Cd3HgS2Se2 [R3m], +1% biaxial strain in the (10-10) plane | r²SCANh | computed minimum direct band gap: 1.081 eV | strain energy: 1.274 meV per atom | avg. in-plane stress (+ = tension): 0.754 GPa
V3W5 [Im-3m], on the lattice of Nb3W5 | GGA-PBEsol | average DOS within approximately ±0.2 eV of the Fermi level: 0.673 states/eV per atom
Al3PAs2 [Imm2], -1.5% biaxial strain in the (001) plane | r²SCAN | unit-cell parameter a: 3.907 angstrom | cell parameter along the b axis: 11.71 angstrom | cell length c: 5.684 angstrom | density: 3.341 g cm⁻³ | average nearest-neighbor distance: 2.389 angstrom | minimum first-shell distance around P: 2.362 angstrom
Mg3CdO4 [P-6m2], on the lattice of Mg3ZnO4 | AM05 | computed minimum direct band gap: 1.875 eV
CsKS [P42/mmc] | GGA-PBEsol | bulk elastic modulus: 17 GPa
Sc2LaNi [P4mm] | vdW-DF-cx | V/N: 22.4 Å3/atom
orthorhombic tin(II) sulfide [Pnma], at 3 GPa | r²SCAN | unit-cell parameter a: 11.03 angstrom | cell parameter along the b axis: 3.941 angstrom | cell length c: 4.302 angstrom | density: 5.356 g cm⁻³ | average nearest-neighbor distance: 2.619 angstrom | minimum first-shell distance around Sn: 2.619 angstrom [experiment: SnS (Pnma): a = 11.2, b = 3.987, c = 4.334 Å (diffraction, on the paper's own axes); SnS (Pnma) at ambient pressure: density = 5.08 g/cm³ (288 to 298 K)]
h-BN-type magnesia, -0.75% biaxial strain in the (11-20) plane | HSE | computed energy band gap: 5.10 eV [experiment: unstrained MgO (Fm-3m): band gap = 7.77 eV]